- CoIr$_{2}$Zr [C2/m]: LDA+SOC density of states within about 0.4 eV of the Fermi energy 0.987 states/eV per atom
- CdRh2In [Fm-3m]: MACE-MPA-0 (machine-learned potential) enthalpy of formation -0.32 eV per atom
- CaAl2Si2 [P63/mmc]: LDA density of states within about 0.2 eV of the Fermi energy 0.194 states/eV per atom
- In3BP4 [P-4m2]: HSE06 calculated E$_{g}$ 0.98 eV
- Co$_{3}$WTi$_{4}$ [P4/mmm]: HSE12 calculated E$_{g}$ 0.00 eV
- magnesium telluride (MgTe) [R3m], -1% biaxial strain in the (0001) plane: PBEsol+D3(BJ) cell volume per atom 31.8 Å³ per atom; vs expt.: unstrained MgTe (P63mc): volume 33.00 Å³/atom (diffraction)
- hexagonal Laves phase WBe$_{2}$: r2SCAN+D3(BJ)-ATM calculated E$_{g}$ 0.00 eV
- HgZr$_{5}$ [P4/mmm], on the lattice of Zr5Zn: MACE-MPA-0 (machine-learned potential) (remark: without LO-TO splitting) highest phonon wavenumber at q = 0 (without LO–TO splitting) 179 cm⁻¹
- monoclinic Cu2SiS3 [Cc]: PET-MAD-S 1.6 (machine-learned potential) cell volume per atom 17.4 Å³ per atom
- GaKTe$_{2}$ [I4/mcm]: r²SCAN calculated E$_{g}$ 1.02 eV
- boron nitride (BN) [P-6m2], at 1.5 GPa: optB86b-vdW cell volume per atom 8.5 Å³ per atom; vs expt.: BN (F-43m) at ambient pressure: volume 5.91 Å³/atom (diffraction)
- Al$_{2}$GaP$_{3}$ [I-4m2], +1% biaxial strain in the (001) plane: PET-MAD-S 1.6+D3(BJ) (machine-learned potential) energy difference ΔE with respect to the unstrained lattice 1.560 meV/atom, mean in-plane stress (negative in compression) 1.222 GPa
- Ga$_{4}$InAs$_{5}$ [I-4]: PBEsol B$_{0}$ 66 GPa
- WVHf$_{2}$ [Fm-3m], on the lattice of Nb2VW: LDA density of states within about 0.2 eV of the Fermi energy 1.753 states/eV per atom, Fermi-surface average of v$_{F}$ 4.120 10⁵ m/s, spin polarization near E$_{F}$ -5.84 %, maximum spin magnetic moment on a single atom 0.554 μB
- D022 vanadium trialuminide, +1% biaxial strain in the (110) plane: HISS wavenumber of the lowest-lying optical phonon at the Brillouin zone centre (negative if imaginary) 228.3 cm⁻¹
- WV$_{4}$Ti [F-43m]: SevenNet-l3i5 (machine-learned potential) cell volume per atom 14.7 Å³ per atom